rhombohedral Pb4Sn3Te7 in R3m ((0001)-plane biaxial strain: -2.4%) was studied in PET-OMat-S (machine-learned potential), where its volume per atom equals 33.7 A^3/atom. Within HSE06+D3, triclinic C10H10O4S2 in P-1 is found to have a volume per atom of 10.0 A^3/atom. As measured, it has a volume of 10.29 Å³/atom (296 K, diffraction). Within SG4, monoclinic MgGa2SiAs4 in C2 is found to have a ΔE vs. I-42m order of 22.78 meV/atom. cubic CuNi3S4 in P-43m was studied in DFT-LDA, where its volume per atom equals 14.7 A^3/atom. cubic Rb2AgRuF6 in Fm-3m (cell parameters taken from Rb2KRuF6) was studied in r2SCAN meta-GGA, where its spin polarization near E_F equals -100 % and its highest spin moment of any atom equals 0.836 μB. trigonal V2PdAgS4 in P312 was studied in PET-MAD-S 1.6 (machine-learned potential), where its volume per atom equals 16.5 A^3/atom. orthorhombic Mg5MnPt6 in Immm was studied in DFT (PBEsol) (remark: not the ground state), where its formation enthalpy equals -0.73 eV atom⁻¹. Within r2SCAN meta-GGA, monoclinic sodium antimony disulfide in C2/c (starting from the C2/c structure) is found to have a mass density of 3.595 g/cc, an avg. NN distance r_NN of 2.571 Å, a length of lattice vector a of 8.253 Å, a b of 8.283 Å, a lattice constant c of 6.856 Å and an interaxial angle β in the conventional cell of 124.6 °. In experiments on it, a = 8.249, b = 8.278, c = 6.851 Å (monoclinic, powder XRD, on the paper's own axes). In experiments on NaSbS2 (β, NaCl type, high-temperature modification, Fm-3m), the density is 3.54 g/cm³ (directly measured, not X-ray density). tetragonal Ag6CdIn in P4/mmm was studied in HSE06 hybrid DFT (remark: doubtful: the cells may differ in a second way, such as a distortion that only some of them made, so their differences needn't come from the stated change), where its compression modulus equals 83 GPa. hexagonal CsScS2 in P63/mmc was studied in DFT (PBEsol), where its m_e* equals 0.52 m₀. Within DFT (PBEsol), MgBe3SeTe3 in R3m (remark: without LO-TO splitting) is found to have a highest Γ-point phonon frequency of 523 1/cm. Within rev-vdW-DF2, 1T-hafnium diselenide in P-3m1 is found to have a calculated minimum direct energy gap of 1.391 eV. As measured, it has a smallest direct gap of 2.02 eV (1T, reflectivity). Within GW (G0W0@HSE06), orthorhombic Rb2Ag2HfSe4 in C222 is found to have a calculated bandgap of 3.00 eV. Within r2SCAN+D3(BJ), C11H12FIN4O3 in P1 (at 1 GPa) (remark: without LO-TO splitting) is found to have a highest Γ-point phonon frequency of 3714 1/cm. Within r2SCAN meta-GGA, orthorhombic IrCo3Ni in Imm2 ((010)-plane biaxial strain: +1%) is found to have a volume per atom of 11.6 A^3/atom. tetragonal GaPd6Te in P4/mmm was studied in HSE06 hybrid DFT, where its compression modulus equals 159 GPa.